Calculated properties

Task: estimate the MACE-MPA-0 (machine-learned potential) result for the (11$\bar{2}$0) In$_{2}$AlSb$_{3}$ surface (P3m1) (film thickness 4.5 Å).
Answer: surface energy γ 0.36 J/m^2

Q: What does r²SCAN give for Bi substituting for Ge in Sn3Ge2SiN8 (Imm2) (1 in 4)?
A: The length of lattice vector a is 6.142 angstrom, the lattice parameter b is 6.198 angstrom, the c-axis length is 8.695 angstrom, the average distance from the dopant site to its 6 nearest neighbors is 2.292 angstrom and the relative variation of the volume per atom is 4.593 %.

Q: What does PET-MAD-S 1.6 (machine-learned potential) give for Al$_{2}$In$_{3}$P$_{3}$Sb$_{2}$ (Cm)?
A: The arithmetic mean of the Voigt and Reuss shear moduli is 29.82 GPa, the polycrystalline Young's modulus (Hill) is 76.48 GPa, the highest Gamma-point phonon wavenumber of the calculated cell is 407.6 cm-1, the enthalpy of mixing ΔH$_{mix}$ from the Cm end members In$_{5}$P$_{3}$Sb$_{2}$ and Al$_{5}$P$_{3}$Sb$_{2}$ is 12.67 meV per atom, the Poisson's ratio (Hill) is 0.282 and the estimated Vickers hardness (empirical correlation) is 4.502 GPa.

Q: What does GGA-PBE give for a neutral vanadium vacancy (Vac$_{\mathrm{V}}$) in HfVH$_{4}$ (R$\bar{3}$m) (relative to the pure elements, supercell of 24 atoms)?
A: The formation enthalpy is 0.97 eV.

Task: estimate the r²SCAN result for ZrSnS2Se2 (Pm) (remark: doubtful: the gap is so narrow that the bands may be crossed or inverted).
Answer: theoretical bandgap energy 0.07 eV

Q: What does BLYP give for Ca$_{2}$Mg$_{2}$OF$_{6}$ (Pmmn) (remark: doubtful: it includes the strain energy of another functional's geometry)?
A: The heat of formation is -3.62 eV/atom.

Q: What does GGA-PBE give for a (10$\bar{1}$0)-oriented film of AgTiGe (roughly 12 angstroms thick, using the ordered phase's crystallographic axes, outermost silver atoms replaced by palladium)?
A: The mean nearest-neighbour (NN) spacing is 2.565 angstrom, the thickness d from the bottommost to the topmost atom is 9.864 angstrom and the distance from a substituted site to the nearest host atom in the film is 2.474 angstrom.

Task: estimate the WC result for SrBaPbF$_{6}$ (P3m1) (remark: doubtful: it includes the strain energy of another functional's geometry).
Answer: heat of formation -3.37 eV/atom

Task: estimate the GGA-PBEsol result for a neutral Ga-on-Au antisite (GaAu) in AuGaAl (I$\bar{4}$m2) (in-plane strain: +4.5% biaxial, plane: (001), cell size: 24 atoms, μ$_{i}$ = μ$_{i}$(pure element)).
Answer: formation enthalpy 1.05 eV

Task: estimate the PET-OMat-S (machine-learned potential) result for PdNi$_{5}$ (C2/m).
Answer: K$_{0}$ 194 GPa

Q: What does GGA-PBE give for CsCl-type LiAg (Pm$\bar{3}$m)?
A: The volume is 15.8 Å^3/atom.
Experiment gives it a volume of 15.90 Å³/atom (diffraction).

Q: What does EAM (force field) give for tetrataenite (NiFe)?
A: The volume is 11.3 Å^3/atom.
Experiment gives NiFe (P4/mmm) a volume of 11.49 Å³/atom (diffraction).

Q: What does r²SCAN give for the (001) surface of indium metal (In) (I$\bar{4}$3d) (film thickness 5.6 Å)?
A: The surface energy γ is 0.44 J/m^2.
As measured, In (I4/mmm) has a mean surface energy of 0.63 J/m² (generally measured just below the melting point).

Q: What does SevenNet-l3i5 (machine-learned potential) give for HfSnO4 (Cmmm)?
A: The volume is 12.7 Å^3/atom.

Task: estimate the PBE+D3(BJ) result for a 2D sheet of Bi$_{3}$SbTe$_{6}$ (Cm) (2-layer) (remark: doubtful).
Answer: IP 4.92 eV

Task: estimate the GGA-PBEsol result for Ag replacing Si (AgSi) in hafnium(IV) silicate (HfSiO$_{4}$) (Cmmm) (substitution level 1/4).
Answer: substitution energy 8.29 eV

Task: estimate the LDA result for Si replacing P (SiP) in AlB$_{3}$P$_{2}$Sb$_{2}$ (Cmm2) (substitution level 1/8).
Answer: density of electronic states g(E) within roughly 0.4 eV on either side of the Fermi level 0.123 states/eV per atom

Task: estimate the GGA-PBE result for a neutral Ga vacancy (VGa) in chalcopyrite CGSe (relative to the pure elements, supercell of 32 atoms).
Answer: formation enthalpy 2.31 eV

Q: What does PET-OMAD-S (machine-learned potential) give for In$_{3}$GaPSb$_{3}$ (Pmm2)?
A: The K$_{0}$ is 48 GPa.

Q: What does HSE give for the (11-20) surface of Pb2SSe (R-3m) (8.6 Å film)?
A: The CBM depth below vacuum is 3.23 eV.

Task: estimate the GGA-PBE result for the (001) RuNiGeSi surface (P2$_{1}$/m) (film thickness 12.9 Å).
Answer: work function φ 4.49 eV

Q: What does LDA give for elemental silicon-III?
A: The theoretical bandgap energy is 0.00 eV.
Experiment gives it a band gap of 0.03 eV (BC8, direct).

Q: What does LDA give for ordered In$_{0.5}$Ga$_{0.5}$Sb (P3m1) (remark: doubtful: it includes the strain energy of another functional's geometry)?
A: The heat of formation is -0.05 eV/atom.

Task: estimate the PET-OMAD-S (machine-learned potential) result for As replacing C (AsC) (next to 3 Si and 1 Ta) in TaSiC$_{2}$ (R3m) (substitution level 1/14).
Answer: substitution energy 0.54 eV

Q: What does GGA-PBE give for beta-GaAlO3 (C2/m)?
A: The shortest interatomic distance is 1.776 angstrom.

Task: estimate the LDA result for the (010) ordered Ga$_{0.75}$In$_{0.25}$N surface (Cm) (film thickness 8.3 Å) (remark: doubtful: it includes the strain energy of another functional's geometry).
Answer: surface energy γ 1.77 J/m^2

Task: estimate the r2SCAN+rVV10 result for NaP$_{2}$BiSe$_{6}$ (P2$_{1}$) (remark: doubtful: it includes the strain energy of another functional's geometry).
Answer: heat of formation -0.43 eV/atom

Q: What does r²SCAN give for a neutral Ga-on-Sb antisite (GaSb) (site 1 of 5) in ordered Ga$_{0.6}$In$_{0.4}$Sb (R3m) (simulation box of 30 atoms)?
A: The density of electronic states g(E) within roughly 0.4 eV on either side of the Fermi level is 0.170 states/eV per atom.

Q: What does GGA-PBEsol give for the (100) α-cristobalite silicon(IV) oxide surface (film thickness 5.0 Å)?
A: The surface energy γ is 0.69 J/m^2.
Measurements on SiO2 (amorphous) find a mean surface energy of 0.27 J/m² (surface enthalpy).

Q: What does GGA-PBE give for ordered Sc$_{0.8}$In$_{0.2}$N (Immm)?
A: The volume is 11.8 Å^3/atom.

Q: What does GGA-PBEsol give for the (0001) surface of corundum-type In2O3 (R-3c) (9.7 Å film)?
A: The CBM depth below vacuum is 5.17 eV.
Measurements on In2O3 (Ia-3) find an electron affinity of 4.45 eV.

Task: estimate the GGA-PBE result for the (110) L10 PtZn surface (film thickness 14.2 Å).
Answer: density of electronic states g(E) within roughly 0.2 eV on either side of the Fermi level 0.302 states/eV per atom